Simulation summary

formula & symmetry & system & method & result & experiment \\
\hline
BaCoO$_2$ & Cmmm & - & r²SCAN+U & computed direct band gap 1.06 eV & - \\
Sc2BO2 & R-3m & - & DFT-r2SCAN & ΔH$_f$ -2.75 eV atom⁻¹ & - \\
Ta$_2$SiTe$_4$ & P$\bar{1}$ & - & DFT-HSE06 & computed band gap 0.28 eV & - \\
SnIr$_2$Te$_2$S & P2$_1$/c & - & DFT-HSE06 & computed band gap 1.28 eV & - \\
Cu$_3$AsS$_4$(111) & P$\bar{4}$3m & - & r²SCAN+rVV10 & surface energy σ 0.01 J/m2 & - \\
NaAgMgSiO$_4$ & Pc & - & DFT-r2SCAN & V/N 12.8 Å^3/atom & - \\
LiCuBeSnS4 & I-4 & S vacancy & the study of a defect in DD-RSH-CAM (with r²SCAN's lattice and size correction) & donor level below the CBM (DD-RSH-CAM) 2.41 eV; E$_A$ − E$_{VBM}$ of the defect (DD-RSH-CAM) 2.95 eV; DD-RSH-CAM energy separation between the deepest anion vacancy level and the nearer band edge 0.87 eV & - \\
BaPbHfTiO$_6$ & R3m & - & DFT-r2SCAN & ΔH$_f$ -3.10 eV atom⁻¹ & - \\
Pd$_4$Sb & R$\bar{3}$m & - & DFT-r2SCAN & ρ 11.40 g/cm3; energy relative to the most stable decomposition products 34 meV atom⁻¹; cohesion energy 4.11 eV atom⁻¹; DOS at the Fermi level 0.42 per eV per atom & - \\
La$_2$ScAlO$_6$ & P2$_1$/c & - & DFT-r2SCAN & magnetic moment per atom 0.00 μB per atom & - \\
LaSn & Pnma & (410) surface & RPBE & N adsorption energy (RPBE) -1.22 eV & - \\
Na$_6$(BO$_4$)(BO$_3$) & P$\bar{1}$ & - & DFT-HSE06 & magnetic moment per atom 0.00 μB per atom & - \\
KBa$_3$Cu$_8$S$_8$ & Pm & - & DFT-r2SCAN & ρ 5.30 g/cm3; energy relative to the most stable decomposition products 16 meV atom⁻¹; cohesion energy 4.10 eV atom⁻¹; DOS at the Fermi level 0.35 per eV per atom & - \\
Ba$_8$Hf$_3$Sb$_4$O$_{24}$ & Cmmm & - & DFT-r2SCAN & V/N 14.6 Å^3/atom & - \\
PtGe$_2$ & Pa$\bar{3}$ & - & DFT-r2SCAN & V/N 18.6 Å^3/atom & PtGe2 (Pnnm): volume 17.39 Å³/atom (diffraction) \\
FeHf$_{29}$N$_{40}$ & C2/m & - & DFT-r2SCAN & ρ 10.56 g/cm3; energy relative to the most stable decomposition products 34 meV atom⁻¹; cohesion energy 7.22 eV atom⁻¹ & - \\